Computed values

[G₀W₀@r2SCAN] Sc3Ba8Sb5O24 (Pm-3m), gap: G0W0 (remark: may be a smaller cell's indirect gap): calculated smallest direct gap from G₀W₀, neglecting the electron–hole interaction = 3.50 eV
[r²SCAN] Zn11SiSb10 (P1): compression modulus = 57 GPa
[PBEsol] Ca4SiN4 (P-43m): volume per atom = 14 Å^3/atom; vs experiment: Ca4SiN4 (P21/c): volume = 15.05 Å³/atom (293 K, diffraction)
[r2SCAN+U] Cu2Nb4O11 (P21): shear modulus G = 55 GPa
[r²SCAN] SnCaSr (F-43m): shear modulus G = 19 GPa, elastic modulus (E) = 47 GPa
[r²SCAN] Co4Ge3Sb6Se3 (R-3): volume per atom = 21 Å^3/atom
[the Bethe-Salpeter equation for an X-ray absorption spectrum (on r2SCAN's bands)] OF6C (P21): BSE-calculated cross-section σ at the first peak of the oxygen K-edge NEXAFS spectrum = 10.6 Mb
[r²SCAN] Rb3NaEr2IO3F9 (R3m): mass density = 4.74 g cm⁻³, formation energy with respect to competing phases = 63 meV per atom